Simulation summary

rhombohedral Ta₆Mn₁₆Si₇ (#166) by DFT (PBE) -> a 8.040 Å, lattice constant c 19.60 Å
orthorhombic K₂CuAs (#63), at 1.5 GPa by DFT (PBE) -> a 9.926 Å, unit-cell parameter b 7.526 Å, lattice constant c 5.795 Å, volumetric mass density 3.324 g/cm^3, mean distance to the closest neighbouring atom 2.851 Å, shortest bond length from Cu to its first coordination sphere 2.345 Å
orthorhombic AuSn₈Sb (#21) by r2SCAN meta-GGA -> a 6.507 Å, unit-cell parameter b 12.59 Å, lattice constant c 6.735 Å, volumetric mass density 7.637 g/cm^3, mean distance to the closest neighbouring atom 2.931 Å
rhombohedral NaSn₂As₂ (#166), (0001) in-plane biaxial strain of -0.75% by r2SCAN meta-GGA -> a 3.997 Å, lattice constant c 27.77 Å, volumetric mass density 5.319 g/cm^3, mean distance to the closest neighbouring atom 2.759 Å, shortest bond length from Sn to its first coordination sphere 2.680 Å, largest Sn–ligand distance in the first coordination shell 2.680 Å [measured: unstrained NaSn2As2 (trigonal layered, SnAs bilayers, R-3m): a = 4.004, c = 27.594 Å (hexagonal setting, powder XRD)]